DFT results

| compound | symmetry | case | functional | cell volume per atom [Å3/atom] | experiment |
|---|---|---|---|---|---|
| wurtzite BP | P63mc | - | GGA-PBE | 11.7 | BP (F-43m): volume 11.68 Å³/atom (diffraction) |
| cubic BaO6SnSrZr | F-43m | (001)-plane biaxial strain: -1% | DFT-LDA | 13.4 | - |
| Au4Pb2P3Sb | Cm | -2% uniaxial strain along [100] | PET-MAD-S 1.6 (machine-learned potential) | 23.4 | - |
| B1 NZr | - | (001)-plane biaxial strain: +3% | PET-MAD-S 1.6 (machine-learned potential) | 12.8 | unstrained NZr (Fm-3m): volume 11.99 Å³/atom (diffraction) |
| orthorhombic rubidium tin oxide Rb2SnO2 | P212121 | (001)-plane biaxial strain: -0.5% | GGA-PBE | 25.7 | unstrained Rb2SnO2 (P212121): volume 24.10 Å³/atom (diffraction) |
| zincblende AlP | F-43m | - | GGA-PBE | 20.9 | - |
| monoclinic intermetallic AuIn3 | C2/m | - | GGA-PBEsol | 23.3 | - |
| tetragonal cesium lead tin iodide Cs2PbSnI6 | P4/m | pressurized to 4 GPa | DFT-LDA | 38.3 | - |
| rhombohedral silver tantalum niobium oxide Ag2TaNbO6 | R3 | - | MACE-MPA-0 (machine-learned potential) | 12.7 | - |
| monoclinic As2CoMnSb2 | Pm | pressurized to 16 GPa | DFT-LDA | 15.6 | - |
| tetragonal rubidium silver oxide RbAgO | I4/mmm | initial symmetry I-4m2 | PET-MAD-S 1.6 (machine-learned potential) | 24.3 | volume 23.74 Å³/atom (diffraction) |
| t-Se | - | - | PBE+D3(BJ) | 24.2 | volume 27.10 Å³/atom (diffraction) |